{"compound": "HgZn7SeTe7", "space_group": "Pm", "method": "rSCAN", "electron effective mass [m_e]": 0.13}
{"compound": "HfSeTe", "system": "ultrathin sheet", "method": "PBE", "lattice constant a [Å]": 3.871, "mean distance to the nearest neighbour [Å]": 2.756, "height between the outermost atoms [Å]": 3.337}
{"compound": "InP", "space_group": "P6_3mc", "system": "at the lattice parameters of InAs", "method": "PBEsol", "remark": "without LO-TO splitting", "highest zone-center phonon [cm-1]": 282, "observed": "InP (F-43m): highest zone-centre phonon = 304 cm⁻¹ (at room temperature, by Raman scattering, on a single crystal)"}
{"compound": "BAl3C3", "space_group": "P6_3/mmc", "method": "PET-MAD-S 1.6 (machine-learned potential)", "formation energy [eV/atom]": 0.63}